{"compound": "Y-Zr-Ni compound YZrNi2", "space_group": "Amm2", "system": "(111) slab, spin-paired calculation", "method": "PBEsol", "surface energy [J/m2]": 1.45}
{"compound": "Hf2SiN4", "space_group": "Fd-3m", "method": "HSE06", "theoretical band gap [eV]": 0.00}
{"compound": "Cu21W11Se4S40", "space_group": "C2", "method": "r2SCAN", "remark": "the magnetic order is undecided", "magnetic moment [μB/atom]": 0.01}
{"compound": "K2Sn2O3", "space_group": "R32", "method": "r2SCAN+rVV10", "volume [Å³/atom]": 20.7, "measured": "K2Sn2O3 (R-3m): volume 21.28 Å³/atom (diffraction)"}
{"compound": "Ni-In compound NiIn3", "space_group": "P4/nmm", "system": "(001) slab, spin-paired calculation", "method": "RPBE", "surface energy [J/m2]": 0.31}
{"compound": "strontium beryllium oxide (Sr2BeO3)", "space_group": "Cmce", "system": "(021) slab", "method": "r2SCAN+rVV10", "surface energy [J/m2]": 1.08}
{"compound": "gallium aluminum oxide (GaAlO3)", "space_group": "Pna21", "method": "HSE06", "theoretical band gap [eV]": 5.46, "measured": "GaAlO3 (alloy, R-3c): band gap 6.45 eV (film, XPS energy-loss onset)"}
{"compound": "yttrium indium oxide (Y3InO6)", "space_group": "R-3", "system": "(21-31) slab", "method": "r2SCAN", "surface energy [J/m2]": 1.34}
{"compound": "Pd7Sc2Nb12Mo8Se8S32", "space_group": "R3m", "method": "r2SCAN", "formation energy [eV/atom]": -1.05}
{"compound": "Zn7PtTa16O48", "space_group": "C2/m", "system": "no spin", "method": "r2SCANh", "theoretical band gap [eV]": 2.45}
{"compound": "PtAlSi", "space_group": "P4/nmm", "method": "r2SCAN", "magnetic moment [μB/atom]": 0.00}
{"compound": "Sr4Ce4O11(O2)", "space_group": "Pm", "method": "r2SCAN", "hole self-trapping energy [eV]": 0.90, "depth of the self-trapped hole's level [eV]": 1.99}